Task: estimate the AM05 result for rhombohedral HfTa2Nb2Ge5 (space group R3m) (remark: doubtful: it includes the strain energy of another functional's geometry).
Answer: formation energy per atom -0.1 eV per atom

Q: What does rigid-ion Morse (force field) give for Mg2ZnO3 (space group P-3m1) (+2.4% biaxial strain in the (0001) plane)?
A: The V/N is 10 Å3/atom.

Q: What does DFT (PBEsol) give for TaWN2 (space group P-3m1)?
A: The theoretical VBM–CBM gap is 0.0 eV.

Q: What does LAK give for orthorhombic RuNbO4 (space group Cmmm)?
A: The density of states N(E) averaged over approximately EF ± 0.2 eV is 0.346 states/eV per atom, the spin polarization P close to the Fermi level is -71.85 % and the largest atomic spin magnetic moment is 0.976 Bohr magnetons.

Q: What does MACE-MPA-0 (machine-learned potential) give for tetragonal Sr2RuTaO6 (space group P4/mmm) (remark: without LO-TO splitting)?
A: The highest Γ-point phonon frequency is 657 1/cm.

Task: estimate the SCAN result for zinc blende gallium bismuthide.
Answer: density of states N(E) averaged over approximately EF ± 0.2 eV 0.106 states/eV per atom

Task: estimate the DFT (r2SCAN) result for hexagonal LuAP (LuAlO3) (space group P63/mmc).
Answer: formation energy per atom -3.6 eV per atom

Q: What does r2SCAN+rVV10 give for dolomite (CaMgC2O6)?
A: The V/N is 10 Å3/atom.
When CaMgC2O6 (R-3) is measured, the volume is 10.71 Å³/atom (diffraction).

Q: What does DFT (PBE) give for cubic Mo3Ni (space group Pm-3m) (remark: doubtful: it includes the strain energy of another functional's geometry)?
A: The formation energy per atom is 0.1 eV per atom.

Task: estimate the DFT (PBE) result for GaAl2InO6 (space group Cm) (+2% biaxial strain in the (001) plane, other dimensions held).
Answer: theoretical direct gap Eg,dir 1.975 eV

Q: What does PBE+U give for monoclinic Rb2KCrO3 (space group P21/c)?
A: The theoretical k-mesh bandgap (can be wider than the actual bandgap, values under 0.1 eV given as 0) is 1.25 eV.

Q: What does DFT (LDA) give for orthorhombic Lu2In3Sn3 (space group Pmm2) (remark: doubtful: it includes the strain energy of another functional's geometry)?
A: The formation energy per atom is -0.4 eV per atom.

Q: What does PBE+D3(BJ) give for monoclinic Hf3ZrS5Se3 (space group Pm) (under uniaxial strain of +3% in the [100] direction)?
A: The effective mass of electrons is 0.48 m_e.

Q: What does DFT (LDA) give for trigonal CdZnSSe (space group P3m1) (under uniaxial strain of -2.4% in the [0001] direction)?
A: The lowest optical phonon frequency at Γ (imaginary shown as negative) is 42.07 1/cm.

Task: estimate the rev-vdW-DF2 result for TiMoSSe3 (space group P3m1).
Answer: theoretical VBM–CBM gap 0.0 eV

Task: estimate the DFT (PBE) result for orthorhombic Co5Pd3Si2Ge2 (space group Pmm2).
Answer: density of states N(E) averaged over approximately EF ± 0.4 eV 0.792 states/eV per atom, spin polarization P close to the Fermi level -18.65 % and largest atomic spin magnetic moment 0.666 Bohr magnetons

Task: estimate the DFT (PBEsol) result for trigonal Ta3Mo3Al2C4 (space group P3m1).
Answer: formation energy per atom -0.4 eV per atom

Q: What does WC give for Sr2TiMnO6 (space group P4/mmm) (on the lattice of Ca2TiMnO6) (remark: doubtful)?
A: The density of states N(E) averaged over approximately EF ± 0.2 eV is 0.075 states/eV per atom and the spin polarization P close to the Fermi level is 98.46 %.

Task: estimate the DFT (PBEsol) result for hexagonal ZrSiC2 (space group P63mc).
Answer: formation energy per atom 0.0 eV per atom

Task: estimate the mBJ result for tetragonal LiMg6CrO8 (space group P4/mmm).
Answer: net spin moment 0.2 μB/atom

Task: estimate the RPBE result for zeta-Fe2N-type ditungsten carbide (under uniaxial strain of +1.6% in the [001] direction).
Answer: density of states N(E) averaged over approximately EF ± 0.4 eV 0.468 states/eV per atom

Task: estimate the DFT (PBE) result for tetragonal BaSrOSe (space group P4/mmm) (pressurized to 4 GPa).
Answer: length of lattice vector a 4.089 angstrom, c-axis length 6.130 angstrom, density 5.182 g/cc, mean NN distance 2.892 angstrom, min. O–1NN distance 2.892 angstrom and maximum first-shell O–neighbour separation r_max 3.065 angstrom

Task: estimate the PBE+U result for MnCr2VO8 (space group C2/m).
Answer: formation energy per atom -2.0 eV per atom

Task: estimate the WC result for 3R-copper aluminum oxide (remark: doubtful).
Answer: hole effective mass (harmonic mean over directions) 1.391 m_e
As measured, CuAlO2 (R-3m) has a hole mass of 0.9 m_e (delafossite 3R, single crystal, in the basal plane, 300 K, ARPES).

Q: What does DFT (PBEsol) give for monoclinic LuScSi2O7 (space group C2) (-3% (001) biaxial strain)?
A: The maximum first-shell Si–neighbour separation r_max is 1.640 angstrom and the lattice strain Δd/d0 of the (001) planes is 3.173 %.

Q: What does GFN1-xTB (tight binding) give for monoclinic SnGeSi (space group Cm) (+2.4% (100) biaxial strain)?
A: The V/N is 26 Å3/atom.

Q: What does DFT (PBEsol) give for cubic Ti2CrPt (space group Fm-3m)?
A: The formation energy per atom is -0.5 eV per atom.

Q: What does MACE-MPA-0 (machine-learned potential) give for hexagonal Zr4Al3C6 (space group P63/mmc) (under uniaxial strain of +3% in the [0001] direction)?
A: The strain energy per atom is 10.80 meV per atom and the uniaxial stress σ (positive in tension) is 9.211 GPa.

Task: estimate the DFT (PBE) result for cubic PdInAl (space group F-43m).
Answer: formation energy per atom -0.4 eV per atom

Task: estimate the PW91 result for trigonal MoWN2 (space group P-3m1).
Answer: density of states N(E) averaged over approximately EF ± 0.2 eV 0.451 states/eV per atom and average vF 7.180 10⁵ m/s

Task: estimate the DFT (PBEsol) result for tetragonal NaMnAs (space group P4/nmm).
Answer: formation energy per atom -0.4 eV per atom

Q: What does DFT (LDA) give for TaW (space group Cmmm)?
A: The density of states N(E) averaged over approximately EF ± 0.2 eV is 0.661 states/eV per atom and the average vF is 7.113 10⁵ m/s.